First-principles data

C8H6Se2 (space group P2_1/c), at 3 gigapascals by DFT (LDA) → volume 9.7 Å³ per atom
C10H10Cl2CdN6O2 (space group P-1), at 1 gigapascals by PET-OMat-S+D3(BJ) (machine-learned potential) (remark: without LO-TO splitting) → highest zone-center phonon frequency 3414 cm⁻¹
Ge2 H4 O2 S1 Se1 (space group Pc) by r²SCAN+D3(BJ)-ATM → hole mass (harmonic mean over directions) 1.044 m_e
VPt intermetallic (space group P4/mmm) by DFT (r2SCAN) → lattice constant a 2.687 Å, lattice constant c 3.889 Å, density 14.55 g/cm³, mean distance to the nearest neighbour 2.687 Å [expt.: a = 2.694, c = 3.88 Å (diffraction)]
SrRu2Ga5 intermetallic (space group Immm) by hybrid DFT (HSE06) → calculated band gap 0.00 eV
Rb2MgHgF6 (rubidium magnesium mercury fluoride) (space group Fm-3m) by PET-MAD-S 1.6 (machine-learned potential) → bulk modulus 66 GPa
chalcopyrite CdGeP2 (space group I-42d) by DD-r²SCANH → calculated smallest direct gap 1.632 eV, median energy of the optical transitions 4.533 eV [expt.: band gap 1.72 eV (chalcopyrite)]
S3 Sc3 Se3 Y1 (space group R3) by MACE-MPA-0 (machine-learned potential) (remark: without LO-TO splitting) → highest zone-center phonon frequency 280 cm⁻¹